Calculated properties

CaMn2Bi2 (P-3m1, No. 164) was studied in HSE06 hybrid DFT (remark: not the ground state), where its DOS within ~0.2 eV of EF equals 0.178 states/eV per atom, its spin polarization near the Fermi level equals -55.30 % and its largest single-site spin moment (m_max) equals 4.455 μ_B. In the lab, it shows an ordered moment of 3.85 μB (trigonal CaAl2Si2-type, for Mn, neutron diffraction). gamma-TiCu (+2.25% [110]/[001] shear strain) was studied in DFT (PBEsol), where its DOS within ~0.2 eV of EF equals 0.602 states/eV per atom, its average band velocity magnitude at EF equals 3.856 10⁵ m/s, its strain energy per atom equals 2.119 meV per atom and its τ equals 2.175 GPa. Within mBEEF, platinum(IV) sulfide (Pnnm, No. 58) (cell parameters taken from NiS2) is found to have a DOS within ~0.2 eV of EF of 0.586 states/eV per atom. Within MN12-L, mercury(I) fluoride (Fm-3m, No. 225) is found to have a DOS within ~0.2 eV of EF of 0.432 states/eV per atom and an average band velocity magnitude at EF of 5.810 10⁵ m/s. Pd2Se3 (R-3m) was studied in r²SCAN+rVV10, where its DOS within ~0.2 eV of EF equals 0.315 states/eV per atom. Within HSE06 hybrid DFT, BaEuAg2Cu2Ge4 (C222, No. 21) is found to have a DOS within ~0.2 eV of EF of 0.304 states/eV per atom, a spin polarization near the Fermi level of 2.29 % and a largest single-site spin moment (m_max) of 6.946 μ_B. manganese aluminum (Pm-3m, No. 221) (+1.5% [111] uniaxial strain, lateral dimensions fixed) was studied in DFT-LDA, where its DOS within ~0.2 eV of EF equals 1.117 states/eV per atom, its average band velocity magnitude at EF equals 2.623 10⁵ m/s, its spin polarization near the Fermi level equals -82.32 %, its largest single-site spin moment (m_max) equals 1.740 μ_B, its strain energy per atom equals 2.682 meV per atom and its σ (uniaxial, tension positive) equals 4.766 GPa. In experiments on unstrained MnAl (τ, P4/mmm), the ordered moment is 1.94 μB (for Mn). karelianite (vanadium(III) oxide) (+3.38% [0001]/[11-20] shear strain) was studied in OFR2, where its DOS within ~0.2 eV of EF equals 0.614 states/eV per atom, its spin polarization near the Fermi level equals 97.75 % and its largest single-site spin moment (m_max) equals 1.873 μ_B. In experiments on unstrained V2O3 (R-3c), the ordered moment is 1.2 μB (for V). Within r2SCAN meta-GGA, HfZrIr2Co2Cd2 (P-4m2, No. 115) is found to have a DOS within ~0.2 eV of EF of 0.319 states/eV per atom, a G_VRH of 70.32 GPa, a polycrystalline Young's modulus (Hill) of 187.4 GPa, a C11 of 298.6 GPa, a C12 of 100.5 GPa and a C13 of 158.2 GPa. Within PBEsol+SOC, Ti2Pd4Ni2B (I4/mmm, No. 139) is found to have a DOS within ~0.2 eV of EF of 1.454 states/eV per atom, a largest single-site spin moment (m_max) of 0.626 μ_B and a largest absolute orbital contribution to an atom's magnetic moment of 0.007 μ_B. Within DFT (PBEsol), V4C2SnGe (P-6m2, No. 187) (remark: doubtful: the average over energy may be far from the value at the Fermi level itself, and can even change the other way) is found to have a DOS within ~0.2 eV of EF of 0.674 states/eV per atom. Mn3C4 (Immm, No. 71) was studied in DFT (PBEsol), where its DOS within ~0.2 eV of EF equals 0.680 states/eV per atom and its spin polarization near the Fermi level equals 11.99 %. NbNiSi (Imma) was studied in vdW-DF3-opt2, where its DOS within ~0.2 eV of EF equals 0.666 states/eV per atom. BaAuZn2Si (I4mm) was studied in DFT-LDA, where its DOS within ~0.2 eV of EF equals 0.374 states/eV per atom. ZrCu3S4 (P-43m, No. 215) (-0.5% biaxial strain parallel to (001)) was studied in r2SCAN meta-GGA, where its DOS within ~0.2 eV of EF equals 1.020 states/eV per atom, its strain energy per atom equals 0.355 meV per atom and its mean in-plane stress σ∥ (positive = tensile) equals -0.450 GPa. ScRu2BP (Cmcm, No. 63) was studied in PBEsol+U+SOC, where its DOS within ~0.2 eV of EF equals 0.472 states/eV per atom.